Simulation summary

triclinic H4KN6NaO18 [P1, no. 1] / HSE / theoretical band gap 4.92 eV
rhombohedral Br4F2Hf3Mo4N6S8Zr3 [R3, no. 146] / r²SCAN / theoretical band gap 1.78 eV
Pt2Te3S [P-3m1] / r2SCAN+rVV10 / theoretical band gap 0.00 eV
CaSi2B2O8 [Pnma] / HSE / theoretical band gap 7.68 eV
orthorhombic BeO4Zn3 [Pmn21, no. 31] / HSE / theoretical band gap 3.50 eV
rhombohedral BiO3Zn [R3, no. 146] / DD-r2SCANH with spin-orbit coupling / theoretical band gap 1.73 eV
orthorhombic O4SSr [Cmcm, no. 63] / HSEsol / theoretical band gap 7.77 eV
tetragonal SbVW4 [P4/nmm, no. 129] / r²SCAN / theoretical band gap 0.00 eV
trigonal K2Pt12RbY3 [P-3m1, no. 164] / r²SCAN / theoretical band gap 0.00 eV
monoclinic C2SiTh [P21/c, no. 14] / HSE / theoretical band gap 1.62 eV
monoclinic CdGaLiS2Se8Zn7 [P2/m, no. 10] / HSE / theoretical band gap 1.97 eV
monoclinic AsHfRbS [P21/m, no. 11] / r²SCAN / theoretical band gap 0.52 eV
trigonal As6HgK2O15 [P3, no. 143] / HSE / theoretical band gap 3.27 eV
scheelite O4PSc / HSE / theoretical band gap 6.14 eV [lab value: O4PSc (I41/amd): optical gap 7.5 eV (powder, exciton peak in VUV luminescence excitation spectrum)]
monoclinic CaCl8H32MnN16Zn2 [P2/m, no. 10] / HSE / theoretical band gap 4.80 eV
monoclinic DyS6Y3 [P21/m, no. 11] / HSE (remark: 4f levels left out) / theoretical band gap 1.52 eV
corundum-type Ir2O3 / HSE / theoretical band gap 2.66 eV
trigonal Ge5MgO14Sr3 [P321, no. 150] / HSE / theoretical band gap 4.84 eV
hexagonal Ag2As3Li7 [P63/m, no. 176] / HSE / theoretical band gap 0.28 eV
trigonal C3N12Y8 [P-31m, no. 162] / HSEsol / theoretical band gap 3.24 eV
monoclinic N32Si21Sr7 [Pm, no. 6] / HSE / theoretical band gap 3.03 eV
monoclinic BeCN2Si2 [Cm, no. 8] / HSE / theoretical band gap 3.71 eV
monoclinic Fe2O12Se4Zn [Pc, no. 7] / r2SCAN+U / theoretical band gap 2.51 eV
orthorhombic CaO6V2 [Pbcn, no. 60] / HSE / theoretical band gap 3.83 eV
monoclinic BiHf2O24Ti9 [P2, no. 3] / HSE / theoretical band gap 2.06 eV
Cd3Al2Si3O12 [Ia-3d] / HSE / theoretical band gap 4.96 eV
triclinic C2Nd28O41 [P-1, no. 2] / HSE (remark: 4f levels left out) / theoretical band gap 5.05 eV
tetragonal Ag2GeSe4Zn [I-42m, no. 121] / HSE / theoretical band gap 0.83 eV
hexagonal BP [P63mc, no. 186] / HSE06 with spin-orbit coupling / theoretical band gap 2.04 eV [lab value: BP (adamantine, F-43m): band gap 2.0 eV (300 K)]
tetragonal Al4BiSb3 [I-42m, no. 121] / r2SCAN+rVV10 / theoretical band gap 1.22 eV
tetragonal AgCuMgS4Si [I-4, no. 82] / HSE / theoretical band gap 2.92 eV
orthorhombic Cd2MgO3 [Immm, no. 71] / r²SCAN / theoretical band gap 0.97 eV